* Hf6SnBi2 (P-62m, hexagonal), P-62m chemical order, 50% hetero-pairs: hybrid DFT (HSE06) calculated bandgap 0.0 eV
* Ge4SiC (P3m1, trigonal), at 10 GPa: hybrid DFT (HSE06) calculated bandgap 0.0 eV
* Fe3CoNi8 (Cmmm, orthorhombic): DFT (PBEsol) calculated bandgap 0.0 eV
* PtS (P42/m), +2.25% shear strain between [100] and [001]: DFT (r2SCAN) calculated bandgap 0.4 eV; vs experimental value: unstrained PtS (P42/mmc): band gap = 1.4 eV (powder, diffuse reflectance)
* In2Ga3P5 (Cm), -2.4% uniaxial strain along [010]: GLLB-SC calculated bandgap 1.9 eV; vs experimental value: Ga0.6In0.4P (alloy, F-43m): band gap = 1.85 eV (approximate; 30-35 nm film made by In ion implantation of GaP(111) and annealing)
* GaS (gallium(II) sulfide) (Cmcm, orthorhombic): r2SCAN+D3(BJ) calculated bandgap 1.9 eV; vs experimental value: GaS (P63/mmc): band gap = 2.4 eV (approximate)
* Ba4Zn2N2AsP (Pm, monoclinic): hybrid DFT (HSE06) calculated bandgap 1.4 eV
* cubic perovskite BaFeO3: hybrid DFT (HSE06) calculated bandgap 0.0 eV
* Ge3SeTe2 (P3m1, trigonal): DSH calculated bandgap 0.6 eV
* Ba3Ti2O7 (Imm2, orthorhombic): hybrid DFT (HSE06) calculated bandgap 3.6 eV
* BaAlAsPO8 (P3m1, trigonal), under +5.4% shear between [1-100] and [0001]: AM05 calculated bandgap 0.0 eV
* Ga5Al3N8 (Amm2, orthorhombic): TPSS calculated bandgap 2.4 eV
* Bi3SbSe2Te4 (Pm, monoclinic), (010) in-plane biaxial strain of +2%: r2SCAN50 calculated bandgap 2.4 eV
* Cd2Al2SiGeO8F2 (C2): hybrid DFT (HSE06) calculated bandgap 4.5 eV
* RhMn3Ag2 (Amm2, orthorhombic): HISS (remark: not the ground state) calculated bandgap 0.0 eV
* BaZr4O9 (Pmmn, orthorhombic): DFT (r2SCAN) calculated bandgap 5.0 eV
* B1 cadmium telluride, uniaxial strain ε = -0.8% along [001]: hybrid DFT (HSE06) calculated bandgap 0.0 eV; vs experimental value: unstrained CdTe (F-43m): band gap = 1.44 eV (298 K)
* TiAgCu2 (Pmm2), on the lattice of CoAgCu2: HSE03 calculated bandgap 0.0 eV
* inverse perovskite Ti3InN, (111) in-plane biaxial strain of +2.4%: hybrid DFT (HSE06) calculated bandgap 0.0 eV
* Cs2UO4 (Cmmm), +2% uniaxial strain along [100]: hybrid DFT (HSE06) calculated bandgap 3.9 eV
* 1T-HfSe2 (P-3m1), +3% uniaxial strain along [0001]: DFT (LDA) (remark: doubtful: the gap is so narrow that the bands may be crossed or inverted) calculated bandgap 0.0 eV; vs experimental value: unstrained HfSe2 (P-3m1): band gap = 1.1 eV
* Mg2MoS5 (Cmcm, orthorhombic), at 15 GPa: hybrid DFT (HSE06) calculated bandgap 0.0 eV
* Y2TaNbSn2 (P-4m2, tetragonal): DFT (r2SCAN) calculated bandgap 0.0 eV
* CsNiIrCl6 (P312, trigonal): hybrid DFT (HSE06) calculated bandgap 3.6 eV
* MnPtTe (R3m, rhombohedral): DFT (PBEsol) calculated bandgap 0.0 eV
* InGaAlN3 (Pmm2, orthorhombic), Pmm2 chemical order, 20% hetero-pairs: GW (G0W0@r2SCAN) calculated bandgap 1.8 eV
* Ba4AsTe2Br (I4/mmm), on the lattice of Ba4SbTe2Br: DFT (r2SCAN) calculated bandgap 1.2 eV
* BaMgLa2O5 (Immm): DD-r2SCANH calculated bandgap 4.8 eV
* C24H12 (P21/c), at 1 GPa: rev-vdW-DF2 calculated bandgap 2.2 eV; vs experimental value: C24H12 (P21/c): optical gap = 2.8 eV (film, 100 nm, electron energy-loss spectroscopy)
* Au4CoSn2S7 (C2, monoclinic): hybrid DFT (HSE06) (remark: not the ground state) calculated bandgap 2.3 eV
* Fe2Mn (C2/m, monoclinic), uniaxial strain ε = +1.5% along [010]: hybrid DFT (HSE06) calculated bandgap 0.0 eV
* Fe3CoPtNi7 (Pmmm), -1% biaxial strain in the (001) plane: hybrid DFT (HSE06) calculated bandgap 0.0 eV